{"formula": "barium silver manganese fluoride (BaAgMnF6)", "sg": "Cc, monoclinic", "xc": "PBE+U", "largest on-site spin moment [Bohr magnetons]": 3.850}
{"formula": "WSeTe", "case": "2D slab", "xc": "PBEsol+SOC", "calculated E_g (direct) [eV]": 0.956}
{"formula": "gallium indium oxide (GaInO3)", "sg": "C2/m, monoclinic", "case": "at 8 gigapascals", "xc": "GGA-PBEsol", "length of lattice vector a [Å]": 11.00, "b lattice parameter [Å]": 3.099, "lattice parameter c [Å]": 6.620, "crystallographic density D_x [g/cm3]": 7.012, "average nearest-neighbor distance [Å]": 1.950, "shortest In–neighbor distance in the first coordination shell [Å]": 2.043}
{"formula": "YNbO4 (yttrium orthoniobate)", "sg": "P2/c, monoclinic", "case": "initial structure: P2/c", "xc": "GGA-PBE", "cell volume per atom [Å^3/atom]": 12, "lab value": "YNbO4 (C2/c): volume 12.36 Å³/atom (diffraction)"}
{"formula": "Mg2SO", "sg": "P4/mmm, tetragonal", "case": "(001) in-plane biaxial strain of +1%, no out-of-plane cell relaxation", "xc": "GGA-PBE", "E(ε) − E(0) [meV per atom]": 1.835, "direction-averaged in-plane stress σ_ip (positive for tension) [GPa]": 2.152}
{"formula": "EuPd2Bi2", "sg": "P4/nmm", "xc": "PBE+U", "length of lattice vector a [Å]": 4.883, "lattice parameter c [Å]": 10.91}
{"formula": "ordered AlP0.2As0.4Sb0.4", "sg": "Cm, monoclinic", "xc": "DFT-LDA", "enthalpy of formation [eV per atom]": -0.4}
{"formula": "yttrium lutetium tantalum oxide (YLuTa2O8)", "sg": "P2, monoclinic", "xc": "GGA-PBEsol", "hole effective mass (harmonic mean over directions) [m_0]": 2.767}
{"formula": "CaB2SnO6", "sg": "R-3, rhombohedral", "case": "(10-10) in-plane biaxial strain of -1.5%, no out-of-plane cell relaxation", "xc": "GGA-PBE", "E(ε) − E(0) [meV per atom]": 4.905, "direction-averaged in-plane stress σ_ip (positive for tension) [GPa]": -4.235}
{"formula": "TeMoO6", "case": "sheet, on the lattice of WMoO6", "xc": "GGA-PBE", "remark": "doubtful", "work function φ [eV]": 9.4}
{"formula": "TiCl4 (titanic chloride)", "sg": "P2/c, monoclinic", "xc": "PBE+D3(BJ)", "remark": "doubtful", "hole effective mass (harmonic mean over directions) [m_0]": 1.326}
{"formula": "cubic perovskite monostrontium ruthenate", "xc": "GGA-PBEsol", "remark": "doubtful", "magnetic moment [μB per atom]": 0.3, "lab value": "SrRuO3 (orthorhombic perovskite, Pnma): saturation moment per atom 0.28 μB"}